Simulation summary

With LAK, we obtain for orthorhombic InGaO₃ in Cmc2₁, no. 36 ((010) plane strained biaxially by +2%, remaining dimensions unchanged) a CBM effective mass of 0.26 m0. Calculations on tetragonal Nb₇Cr in I4/mmm, no. 139 with MACE-MPA-0 (machine-learned potential) yield a cell volume per atom of 17.3 Å³ per atom. With PET-OMat-S (machine-learned potential), we obtain for rhombohedral LaPdCuGa in R3m, no. 160 an E_form of -0.58 eV/atom. Calculations on rhombohedral Cd₃ZnSe₂Te₂ in R3m, no. 160 with PET-OMat-S (machine-learned potential) yield a Voigt–Reuss–Hill shear modulus of 15.44 GPa, a Young's modulus (Voigt–Reuss–Hill average) of 41.09 GPa, an elastic tensor component C11 of 64.85 GPa, an elastic tensor component C12 of 29.80 GPa, an elastic tensor component C13 of 25.64 GPa and an elastic tensor component C33 of 72.01 GPa. Calculations on triclinic In₂AlGaSe₆ in P1, no. 1 (+1.5% axial strain in the [001] direction) with hybrid DFT (HSE06) yield a first-shell Se bond distance (max.) of 2.653 Å. With Stillinger-Weber (force field), we obtain for Cd2Hg6S5Te3 in P3m1 (remark: without LO-TO splitting) a highest-frequency Γ mode without LO–TO splitting of 352 1/cm. Calculations on Co4PtNi in P-6m2 with r²SCAN+rVV10 yield a DOS within ~0.2 eV of EF of 0.575 states/eV per atom, a degree of spin polarisation around EF of -51.21 %, a maximum spin magnetic moment on a single atom of 1.999 Bohr magnetons and an orbital contribution to the magnetic moment of the most magnetic element of 0.074 Bohr magnetons. Calculations on tetragonal Zr₂CoNiPb₂ in P-4m2, no. 115 with hybrid DFT (HSE06) yield a DOS within ~0.2 eV of EF of 0.152 states/eV per atom, a degree of spin polarisation around EF of -33.77 % and a maximum spin magnetic moment on a single atom of 1.328 Bohr magnetons. Calculations on orthorhombic SrLuF₅ in Immm, no. 71 (lattice parameters set to SrScF₅ values) with hybrid DFT (HSE06) yield a ⟨dNN⟩ of 2.110 Å and an average Lu-site bond length (6 nearest neighbors) of 2.084 Å. With DFT (PBEsol), we obtain for zircon-type LuVO₄ (ε_biax = +1.5% in the (001) plane) an E_strain of 4.135 meV per atom and a mean in-plane stress σ∥ (positive = tensile) of 3.713 GPa. With DFT (PBEsol), we obtain for tetragonal ScPb₂TaO₆ in P4/mbm, no. 127 (-3% axial strain in the [100] direction) a cell volume per atom of 13.1 Å³ per atom. With DFT (r2SCAN), we obtain for tetragonal PtS in P4₂/m, no. 84 (ε_biax = +2% in the (100) plane) a cell volume per atom of 17.5 Å³ per atom. When unstrained PtS (P42/mmc) is measured, the volume is 18.36 Å³/atom (diffraction). Calculations on fluorite-type PtSn₂ (+2.25% shear deformation between [110] and [001]) with BEEF-vdW yield a calculated band gap of 0.00 eV. Calculations on orthorhombic Cu₃Mo₁₃ in Amm2, no. 38 with PET-MAD-S 1.6 (machine-learned potential) yield an E_form of 0.18 eV/atom. Calculations on trigonal Ta₃Rh₃Cu₄ in P3m1, no. 156 with MACE-MPA-0 (machine-learned potential) yield an elastic tensor component C44 of 40.16 GPa, a Poisson's ratio (Voigt–Reuss–Hill average) of 0.361, an isotropic aggregate VP of 4.253 km/s, a transverse wave speed cT in a polycrystalline solid of 1.984 km/s and a θD^el of 271.7 K. Calculations on rhombohedral Pt₃S₅Se in R3, no. 146 with r²SCAN+rVV10 yield a calculated direct band gap of 0.952 eV. Calculations on rhombohedral Au₂AgSn₄ in R-3m, no. 166 with PET-MAD-S 1.6 (machine-learned potential) (remark: without LO-TO splitting) yield a highest-frequency Γ mode without LO–TO splitting of 155 1/cm. Calculations on tetragonal MgSn₃O₄ in P4mm, no. 99 (at 1 gigapascals) with r²SCAN+D3(BJ) yield a lattice parameter a of 3.813 Å, a c-axis lattice parameter of 9.172 Å, a ρ of 5.534 g/cm^3, a ⟨dNN⟩ of 2.118 Å, a shortest Sn–neighbor distance in the first coordination shell of 2.190 Å and a first-shell Sn bond distance (max.) of 2.251 Å. Calculations on triclinic Sc₂InB₂N₅ in P-1, no. 2 with DFT (r2SCAN) yield an E_form of -1.02 eV/atom. Calculations on trigonal Hf₂CoCu₃Al₂ in P3m1, no. 156 with hybrid DFT (HSE06) yield a DOS within ~0.2 eV of EF of 0.405 states/eV per atom. Calculations on tetragonal K₃AsS₄ in I-42m, no. 121 with hybrid DFT (HSE06) yield a calculated direct band gap of 3.482 eV. Calculations on cubic YSe in Pm-3m, no. 221 with optB86b-vdW yield a cell volume per atom of 21.9 Å³ per atom. As measured, YSe (Fm-3m) has a volume of 23.76 Å³/atom (diffraction). With DFT (PBEsol), we obtain for tetragonal ZrCo₂SiGe in I4mm, no. 107 a DOS within ~0.4 eV of EF of 0.624 states/eV per atom. With DFT (PBEsol), we obtain for rhombohedral Zr₂VFe₃ in R-3m, no. 166 (ferromagnetic alignment) a DOS within ~0.2 eV of EF of 0.991 states/eV per atom, a degree of spin polarisation around EF of -24.53 % and a maximum spin magnetic moment on a single atom of 0.842 Bohr magnetons. With rev-vdW-DF2, we obtain for orthorhombic BrI in Cmcm, no. 63 ((001) plane strained biaxially by -3%, remaining dimensions unchanged) (remark: doubtful: it relaxed to a cell whose proportions differ from the given one's by over 8%) a CBM effective mass of 0.70 m0. Calculations on rhombohedral MgTi₃Cu₄ in R-3m, no. 166 with rMS-RPBEl yield a magnetization M of 0.30 μB/atom. With hybrid DFT (HSE06), we obtain for orthorhombic CaGaNO in Pca2₁, no. 29 an E_form of -1.65 eV/atom. With PET-MAD-S 1.6 (machine-learned potential), we obtain for monoclinic Li₂CuBiS₄ in Pc, no. 7 a bulk elastic modulus of 38 GPa. Calculations on CaMn3SiGe3O12 in R-3 with PBEsol+DMFT (remark: not the ground state) yield a largest persistent d-electron local moment in the paramagnet of 4.861 Bohr magnetons and a maximum short-time (τ = 0) d-shell moment of 4.875 Bohr magnetons. With PET-OMat-S (machine-learned potential), we obtain for cubic TiRuFeAl in F-43m, no. 216 a cell volume per atom of 13.3 Å³ per atom. Calculations on rhombohedral KCd₂Hg₂Sb₃ in R-3m, no. 166 with DFT (PBEsol) yield an E_form of -0.10 eV/atom. With DFT (PBEsol), we obtain for hexagonal Sr₂PdLiAs₂ in P-6m2, no. 187 (-0.5% axial strain in the [010] direction) a cell volume per atom of 22.9 Å³ per atom.